Calculated properties

CsErZnSe3 (Cmcm) was studied in B3LYP, where its unit-cell edge length a equals 4.220 Å, its unit cell dimension b equals 16.494 Å and its c equals 11.089 Å. Measurements on it find a = 4.117, b = 15.816, c = 10.857 Å (153 K, diffraction, on the paper's own axes).

Within r2SCAN+D3, rocksalt RbI (Fm-3m) is found to have a V/N of 49 Å³/atom. Experiment gives it a volume of 49.47 Å³/atom (diffraction).

Within GGA-PBE, rutile MgF2 is found to have a calculated minimum vertical gap between the valence and conduction bands of 6.83 eV. In experiments on it, the band gap is 12.2 eV.

HoPO4 (I41/amd) was studied in optB86b-vdW, where its elastic stiffness coefficient c33 equals 372 GPa, its elastic stiffness coefficient c44 equals 77.2 GPa and its elastic stiffness coefficient c66 equals 17.8 GPa.

Within PBE0, SrFe12O19 (P6_3/mmc) is found to have a unit-cell edge length a of 5.879 Å and a c of 23.023 Å. As measured, it has a = 5.88, c = 23.22 Å (combustion-synthesised fine powder, ODH fuel, X-ray diffraction).

fluorite CeO2 was studied in GGA-PBEsol, where its V/N equals 13 Å³/atom. Measurements on it find a volume of 13.19 Å³/atom (295 K, diffraction).

Within PBE0, Sr2CuO2Cl2 (I4/mmm) is found to have a high-frequency dielectric constant of 3.68. When it is measured, the electronic permittivity is 3.8 (quoted experimental value).

ZrSiS (P4/nmm) was studied in PBE+D3, where its longitudinal wave velocity v_l equals 7.32 km s⁻¹, its transverse elastic wave velocity equals 4.41 km s⁻¹ and its Debye temperature equals 567 K.